Calculated properties

Compound; Symmetry; Case; measured; Method; Calculated energy band gap [eV]
CrSiTe3; R-3; -; band gap 0.4 eV (layered rhombohedral R-3, single crystal, 300 K, UV-visible absorption); WC; 0.43
Br2Pb; #62; 2D sheet, 1-layer; -; HSE06@PBE; 3.65